First-principles data

FeCoAs4 (P2/m) by r²SCAN => energy of formation -0.21 eV per atom
Lu2CdO4 (Fd-3m) by r²SCAN => energy of formation -3.06 eV per atom
Na2ZnS2 (#122) by r²SCAN+rVV10 => net moment 0.00 μB per atom
AgBiS2 (#152) by GGA-PBE => net moment 0.00 μB per atom
double perovskite Ca2MgWO6 by GGA-PBE => volume 11.9 Å³ per atom [measured: volume = 11.60 Å³/atom (293 K, diffraction)]
2H-SnS2 (#164) by HSE06+D3 => net moment 0.00 μB per atom
Y(SeH)Se (#11) by HSE => computed band gap 2.43 eV
Cs2LiCo3F12 (#166) by r²SCAN => density 4.19 g/cm³, energy above competing phases -33 meV/atom, cohesive energy 4.10 eV/atom
SiBr2F2 (#42) by HSE => volume 35.7 Å³ per atom
KLaAuSb (#216) by HSE => computed band gap 0.70 eV
Y(OH)F2·H2O (Pnma), orbitals: F H O Y by r²SCAN+rVV10 => share of Y s at the top of a free layer's filled states 0.0 %, share of Y d at the top of a free layer's filled states 2 %, share of F s at the bottom of a free layer's empty states 3 %, share of F p at the bottom of a free layer's empty states 1 %, share of H s at the bottom of a free layer's empty states 46 %, share of O s at the bottom of a free layer's empty states 14 %
CoF3 (#74) by r²SCAN+U => net moment 0.00 μB per atom
PrIr2B2 (Fddd), no spin by GGA-PBE => shear modulus 54 GPa, Young's modulus 148 GPa
Cs4CaCdSe4 (#23) by HSE06, on r²SCAN+rVV10's cells => slope of the HSE06 band gap with pressure 157 meV per GPa, HSE06 gap's slope with the logarithm of the volume -3.22 eV
ZnNi2TeO6 (R3) by HSE => computed band gap 3.16 eV
Na2H(BH4) (#122) by HSE => computed band gap 5.53 eV
Cs2PbTa2O7 (#44) by r²SCAN => density 7.95 g/cm³, energy above competing phases 18 meV/atom, cohesive energy 5.90 eV/atom
CaPt(CN)2 (#74) by GGA-PBE => net moment 0.00 μB per atom
GdCo3Be2 (P6/mmm) by r²SCAN => density 7.82 g/cm³, cohesive energy 4.45 eV/atom, states at Fermi level 0.38 per eV per atom
Ag2TeI6 (C2) by r²SCAN => energy of formation -0.17 eV per atom
Mg3MnSe4 (#115) by r²SCAN+rVV10 => bulk modulus 52 GPa
BaIn2SnS6 (P1) by r²SCAN+rVV10 => energy of formation -1.03 eV per atom
RbNaIn2Te4 (#125) by HSE => computed band gap 1.52 eV
Ir2ReO6 (P42/mnm) by r²SCAN => spin polarisation of a current along its best direction 0.0 %, largest altermagnetic splitting 0.00 eV, mean altermagnetic splitting 0.000 eV